{"formula": "beta-Ga2O3", "sg": "C2/m", "xc": "hybrid DFT (HSE06)", "calculated minimum direct energy gap [eV]": 4.15, "observed": "smallest direct gap = 4.9 eV (β, ARPES)"}
{"formula": "trigonal MgSiTeO6", "sg": "P-31c, No. 163", "xc": "hybrid DFT (HSE06)", "calculated minimum direct energy gap [eV]": 5.55, "calculated fundamental gap including spin–orbit effects [eV]": 5.41, "volumetric mass density [g/cm3]": 4.98, "energy above the convex hull of competing phases [meV/atom]": 51}
{"formula": "rhombohedral Ba3SeO6", "sg": "R-3, No. 148", "xc": "hybrid DFT (HSE06)", "calculated minimum direct energy gap [eV]": 4.75}
{"formula": "Eu2SiS4", "sg": "P21/m", "xc": "hybrid DFT (HSE06)", "calculated minimum direct energy gap [eV]": 2.04}
{"formula": "monoclinic ZnAlGeAs3", "sg": "Cm, No. 8", "xc": "hybrid DFT (HSE06)", "calculated minimum direct energy gap [eV]": 0.99, "calculated fundamental gap including spin–orbit effects [eV]": 0.71}
{"formula": "monoclinic Sb2AsS2", "sg": "C2/m, No. 12", "xc": "hybrid DFT (HSE06)", "calculated minimum direct energy gap [eV]": 0.85, "calculated fundamental gap including spin–orbit effects [eV]": 0.60}
{"formula": "rhombohedral BiGaO3", "sg": "R3c, No. 161", "xc": "hybrid DFT (HSE06)", "calculated minimum direct energy gap [eV]": 4.57, "volumetric mass density [g/cm3]": 8.89, "energy above the convex hull of competing phases [meV/atom]": 74}
{"formula": "monoclinic As2Te3", "xc": "hybrid DFT (HSE06)", "calculated minimum direct energy gap [eV]": 0.88, "observed": "band gap = 1.0 eV (298 K)"}
{"formula": "monoclinic CaAl2O4", "sg": "P21, No. 4", "xc": "hybrid DFT (HSE06)", "calculated minimum direct energy gap [eV]": 6.13}
{"formula": "double perovskite Sr2CdWO6", "sg": "P21/c, No. 14", "xc": "hybrid DFT (HSE06)", "calculated minimum direct energy gap [eV]": 4.76}
{"formula": "monoclinic Ag2In2GeS6", "sg": "Cc, No. 9", "xc": "hybrid DFT (HSE06)", "calculated minimum direct energy gap [eV]": 2.02, "calculated fundamental gap including spin–orbit effects [eV]": 2.01, "observed": "optical gap = 1.96 eV (single crystal, 300 K)"}
{"formula": "K3TaTe4", "sg": "Pnma", "xc": "hybrid DFT (HSE06)", "calculated minimum direct energy gap [eV]": 2.07}
{"formula": "orthorhombic NaAgTe", "sg": "Cmcm, No. 63", "case": "spin-restricted", "xc": "r²SCAN+rVV10", "calculated minimum direct energy gap [eV]": 1.96}
{"formula": "cubic BaSnO3", "sg": "Pm-3m", "xc": "PBE0", "calculated minimum direct energy gap [eV]": 3.77, "volumetric mass density [g/cm3]": 7.22, "energy above the convex hull of competing phases [meV/atom]": -29, "observed": "smallest direct gap = 3.57 eV (cubic perovskite, single crystal, 300 K, STEM-EELS), density = 7.24 g/cm³ (cubic, 298 K)"}
{"formula": "cubic InAl3P4", "sg": "P-43m, No. 215", "xc": "hybrid DFT (HSE06)", "calculated minimum direct energy gap [eV]": 2.41}
{"formula": "BiAsTe3", "sg": "P21/m", "xc": "hybrid DFT (HSE06)", "calculated minimum direct energy gap [eV]": 1.12, "calculated fundamental gap including spin–orbit effects [eV]": 0.39}